With PET-OMAD-S+D3(BJ) (machine-learned potential), we obtain for ordered Sr3Al0.5Ga1.5As4 (space group No. 1) an atomic volume of 25.2 Å³ per atom.
With r2SCAN+rVV10, we obtain for Mo2TiS6 (space group No. 8) an atomic volume of 18.3 Å³ per atom.
Calculations on Ga2LaGe2 (space group No. 164) with HSE06 yield an atomic volume of 22.8 Å³ per atom.
Calculations on AgAu (space group No. 74) with EAM (force field) yield an atomic volume of 16.7 Å³ per atom.
With PET-OMAD-S (machine-learned potential), we obtain for ordered Na0.25Li0.75BC (space group No. 187) an atomic volume of 8.1 Å³ per atom.
With r2SCAN+rVV10, we obtain for CrTa4 (space group No. 87) an atomic volume of 16.6 Å³ per atom.
With PBEsol, we obtain for Bi2NiRb2 (space group No. 63) an atomic volume of 34.7 Å³ per atom.
Calculations on Co4WTa (space group No. 186) with EAM (force field) yield an atomic volume of 12.9 Å³ per atom.
With r²SCAN, we obtain for Y3PtAu2In3 (space group P-62m) an atomic volume of 22.4 Å³ per atom.
Calculations on TaPd2 (space group I4/mmm) with r2SCAN+SOC yield an atomic volume of 15.8 Å³ per atom. When TaPd2 (Immm) is measured, the volume is 15.36 Å³/atom (diffraction).
Calculations on HgAgCuSiSe2Te2 (space group No. 39) with MACE-MPA-0+D3(BJ) (machine-learned potential) yield an atomic volume of 26.5 Å³ per atom.
With r²SCAN, we obtain for Sn2IrRhBa (space group No. 119) an atomic volume of 24.2 Å³ per atom.
Calculations on ordered Sn0.5Ge0.5Se0.25Te0.75 (space group No. 6) with r2SCAN+rVV10 yield an atomic volume of 29.0 Å³ per atom.
With rev-vdW-DF2, we obtain for Mo2WSe4Te2 (space group No. 8) an atomic volume of 22.2 Å³ per atom.
With PBEsol, we obtain for CuFe2Zr3 (space group No. 123) an atomic volume of 15.8 Å³ per atom.
Calculations on IrO2 (space group P42/mnm) with PET-OMat-S (machine-learned potential) yield an atomic volume of 11.0 Å³ per atom. When it is measured, the volume is 10.68 Å³/atom (diffraction).